Calculated properties

We ran r²SCAN on a H_i center in CrBe4Al [No. 164] and found that its interstitial hydrogen binding energy is -0.94 eV, its change in cell volume induced by one extra hydrogen atom is 2.3 Å³ and its change in total magnetic moment of the cell on adding one H atom is 0.64 μB.
We ran the study of a defect in HSE06 (on r2SCAN+rVV10's structures) on a Te_I center in Cs3Bi2I6Br3 [No. 164] and found that its EC − ED (HSE06) is 1.29 eV, its EA − E_VBM of the defect (HSE06) is 1.24 eV and its ionisation energy of the defect's deepest level with respect to the nearer band edge (HSE06) is 1.24 eV.
When Mg3In2Se6 [R-3m] is calculated with G0W0 from r2SCAN (with r2SCAN's spin-orbit coupling added), the theoretical lowest direct G₀W₀ quasiparticle gap including SOC is 1.97 eV and the theoretical difference between the direct and fundamental band gaps (G0W0+SOC) is 0.00 eV.
We ran r²SCAN on RbAg3Cd2 [No. 191] and found that its mean atomic volume is 24.3 Å³ per atom.
We ran PET-MAD, on structures that it relaxed and DFT didn't on MgCu4In (100) [No. 216] (remark: on (100), with the saddle 0.20 eV below the gas) and found that its dissociative adsorption barrier of gas-phase H2O (MLIP, on MLIP-relaxed structures) is 0.00 eV.
When a neutral Ge vacancy in alpha-GeTe [R3m] (Ge-rich) is calculated with r2SCAN+rVV10, the defect formation energy is 0.16 eV.
We ran r2SCAN+rVV10 on clinopyroxene magnesium metagermanate and found that its mean atomic volume is 10.8 Å³ per atom. Experimentally, it has a volume of 10.88 Å³/atom (293 K, diffraction).
When Ca3Bi2Te6 [No. 166] is calculated with HSE06, the theoretical bandgap energy is 1.35 eV.
We ran PBEsol on CaCrF4 [No. 140] and found that its theoretical density is 3.62 g cm⁻³.
When Ga2GeSe (113) [No. 115] is calculated with r2SCAN+rVV10, the surface energy is 0.81 J/m².
When YAlGeO5 (121) [No. 55] is calculated with r²SCAN, the surface energy is 1.53 J/m².
We ran r2SCAN+rVV10 on the (101) surface of HgInAlSe4 [I-4] and found that its surface energy is 0.55 J/m².
When a dilute In solute in Ru15InB24 [P3m1] is calculated with r²SCAN, the dopant solution energy is 4.54 eV, the E_sol(dopant) at the solubility limit is 4.61 eV, the dopant relaxation volume is 7.8 Å³ and the solute-vacancy binding energy is 1.35 eV.
We ran RPBE on Cu2ZnGeTe3S [No. 8] (remark: +4.04 eV on another face) and found that its E_ads(C) from RPBE is 4.32 eV.
We ran r2SCAN+U on Bi2CoMnO6 [No. 15] and found that its site magnetic moment (max.) is 2.75 μB, its volume magnetization μ0M is 0.59 T and its energy by which FM order is favored over the best competing order is 7 meV per magnetic atom.
When Hf3C2 [Fddd] is calculated with r²SCAN, the mean atomic volume is 14.9 Å³ per atom.
When the (112) surface of CaPtIn5 [P4/mmm] is calculated with r²SCAN (remark: on (112), nearest to Pt), the r2SCAN E_act for H2_ads dissociation is 0.45 eV, the r²SCAN barrier height Eb for dissociative chemisorption of gaseous H2 is 0.431 eV, the r2SCAN dissociative adsorption energy of H2 (adjacent fragments) is -0.06 eV and the r2SCAN transition-state energy for H2 dissociation is 0.34 eV.
When Ba3Sn2 [No. 96] is calculated with the study of doping limits (r2SCAN+rVV10, against HSE06's band edges), the n-type Fermi-level pinning position below the conduction band edge is -0.225 eV and the p-type pinning energy relative to the VBM is -0.42 eV.
We ran r²SCAN on AlB2-type chromium diboride and found that its shear modulus is 198 GPa and its Young's modulus is 461 GPa. In experiments on it, the shear modulus is 175 GPa (single crystal, 300 K, rectangular parallelepiped resonance) and the Young's modulus is 540 GPa.
We ran r2SCAN+rVV10 on dmitryivanovite (monocalcium aluminate) and found that its shear modulus is 50 GPa and its Young's modulus is 127 GPa.
When RbBaAg2Te4 [No. 107] is calculated with r²SCAN, the magnetization M is 0.00 μB per atom.
We ran r²SCAN on Hf7WO16 [Fm-3m] and found that its mean atomic volume is 10.7 Å³ per atom.
When RbAlTi3O8 [No. 8] is calculated with HSE06, the theoretical bandgap energy is 4.26 eV.
We ran r²SCAN on Ce3Pd6Sb5 [Pmmn] and found that its theoretical density is 9.00 g cm⁻³, its decomposition energy (negative if stable) is -16 meV/atom, its cohesive energy is 4.46 eV atom⁻¹ and its electronic DOS g(EF) is 0.56 per eV per atom.
When TiGe2O6 [P42/mnm] is calculated with HSE06, the theoretical smallest direct band-gap energy Eg,dir is 3.27 eV.
We ran r²SCAN on ZrMoAl6 (112) [No. 123] and found that its r²SCAN adsorption energy of H is -0.749 eV, its energy of adsorption of CO (r²SCAN meta-GGA) is -1.93 eV and its r2SCAN adsorption energy of H relative to that of CO is 1.18 eV.
We ran HSE06 on CdSbO2F [No. 11] and found that its theoretical smallest direct band-gap energy Eg,dir is 3.34 eV and its theoretical band-gap energy (incl. SOC) is 3.25 eV.
When tetragonal lanthanum vanadate [No. 141] is calculated with r²SCAN, the theoretical smallest direct band-gap energy Eg,dir is 3.47 eV.
When thorium tellurite [No. 14] is calculated with r²SCAN, the ΔHf is -2.13 eV atom⁻¹.
When CaMg2Bi2 [P-3m1] is calculated with r²SCAN, the shear modulus is 26 GPa and the Young's modulus is 64 GPa.
When Ti3V2Si3 (0001) [No. 193] is calculated with BEEF-vdW, on RPBE's structures, the BEEF-vdW hydrogen adsorption energy E_ads is -1.23 eV, the BEEF-vdW-computed energy of adsorption for OH is -2.33 eV and the ΔE_H* − ΔE_OH* (BEEF-vdW) is 1.10 eV.
When Ti16Fe15As [Fm-3m] is calculated with r²SCAN, the magnetization M is 0.26 μB per atom.